[optB86b-vdW] pyrite FeS2 [Pa-3]: rigidity modulus μ of the isotropic aggregate = 141 GPa, Young's modulus of a randomly oriented polycrystal = 330 GPa, Poisson coefficient ν in the isotropic approximation = 0.167, elastic stiffness constant C11 = 417 GPa, elastic stiffness constant C12 = 38.6 GPa, elastic stiffness constant C13 = 38.6 GPa [experiment: shear modulus 132.5 GPa (pyrite, isotropic polycrystalline average), Young's modulus 299.9 GPa (pyrite), Poisson's ratio 0.137 (pyrite), C11 361 GPa (pyrite, single crystal, 298 K), C12 32 GPa (single crystal, x-ray thermal diffuse scattering)]
[PBEsol] VCuRb2S4 [Fddd]: lattice parameter a = 5.365 Å, b-axis length = 13.245 Å, lattice parameter c = 23.231 Å [experiment: a = 5.448, b = 13.31, c = 23.431 Å (293 K, diffraction, on the paper's own axes)]
[RPBE] Fe2Ge3 [P-4c2]: ΔHf = -0.06 eV/atom
[optB86b-vdW] A15 IrCr3: V/N = 12.4 Å3/atom [experiment: volume 12.71 Å³/atom (diffraction)]
[r²SCAN0] Rh2GdSi2 [I4/mmm]: ΔHf = -1.38 eV/atom
[HISS] CdNa2Ge2S6 [Cc], on the r2SCAN structure: computed lowest direct bandgap = 3.96 eV
[r²SCAN+D4] orthopyroxene-type manganese metagermanate: ΔHf = -1.94 eV/atom
[MACE-MPA-0 (a learned potential that was trained on PBE), at its own relaxed structure and not DFT's] delta-Ni3Nb: V/N = 12.5 Å3/atom [experiment: volume 12.32 Å³/atom (diffraction)]
[HSEsol] HgF2 [Fm-3m]: lattice parameter a = 5.491 Å [experiment: a = 5.54 Å (fluorite type)]
[r2SCAN] phenakite (beryllium orthosilicate): elastic stiffness constant C33 = 397 GPa, elastic stiffness constant C44 = 91.0 GPa, elastic stiffness constant C66 = 95.9 GPa [experiment: C33 391 GPa (phenacite, single crystal, 298 K), C44 91.4 GPa (phenacite, single crystal, 298 K)]
[r²SCANh] barium gadolinium niobate (Ba2GdNbO6) [I4/m]: V/N = 15.3 Å3/atom [experiment: volume 15.33 Å³/atom (diffraction)]
[r²SCAN, Reuss's bound, as under hydrostatic pressure] 2H-molybdenum(IV) selenide [P63/mmc]: bulk modulus = 18 GPa [experiment: bulk modulus 45.7 GPa]
[r²SCANh] ZnSb2O6 [P42/mnm], on the r2SCAN structure: computed band gap Eg = 2.56 eV [experiment: band gap 3.31 eV (single crystal, 295 K, UV-vis absorption edge)]
[PBEsol] Cu3SbSe4 [I-42m]: lattice parameter a = 5.628 Å, lattice parameter c = 11.180 Å [experiment: a = 5.654, c = 11.256 Å (tetragonal)]
[PBE0] BiVO2(SeO3)2 [P21/c]: lattice parameter a = 6.957 Å, b-axis length = 7.189 Å, lattice parameter c = 27.596 Å, lattice parameter β = 89.08 °
[HSEsol] perovskite OsNaO3: ΔHf = -1.32 eV/atom